First-principles data

Experiment gives GdOF (R-3m) a formation enthalpy of -1201 kJ/mol (powder, 298 K, oxide melt drop solution calorimetry). With r2SCAN, we obtain for GdOF in C2/m a formation enthalpy of -3.92 eV per atom. With r2SCAN+rVV10, we obtain for RbInSe2 in I4/mcm a formation enthalpy of -1.11 eV per atom. Calculations on Sr2NiMnO6 in R-3m with r2SCAN yield a formation enthalpy of -2.24 eV per atom. With r2SCAN, we obtain for NaLaTcH7 in P-421m a formation enthalpy of -0.43 eV per atom. With r2SCAN, we obtain for In2CdSe4 in I-42m a formation enthalpy of -0.74 eV per atom. Calculations on ZrNI in P2_1/m with r2SCAN+rVV10 yield a formation enthalpy of -1.65 eV per atom. With r2SCAN, we obtain for PtMgNaH6 in F-43m a formation enthalpy of -0.24 eV per atom. Measurements on CuSbS2 (Pnma) find a formation enthalpy of -126.9 kJ/mol (powder, 298 K, EMF with a Cu+ solid electrolyte). With r2SCAN+rVV10, we obtain for chalcostibite CuSbS2 in Pnma a formation enthalpy of -0.33 eV per atom. With r2SCAN, we obtain for WVAgO6 in Cm a formation enthalpy of -2.04 eV per atom. Calculations on PdAg2Br6 in P-31c with r2SCAN+rVV10 yield a formation enthalpy of -0.36 eV per atom. With r2SCAN, we obtain for NiBeSi in Pnma (no spin) a formation enthalpy of -0.29 eV per atom. In the lab, ZnP2O6 (phase not stated) shows a formation enthalpy of -497.9 kcal/mol (single crystal, 298.15 K). Calculations on ZnP2O6 in I-42m with r2SCAN yield a formation enthalpy of -2.19 eV per atom.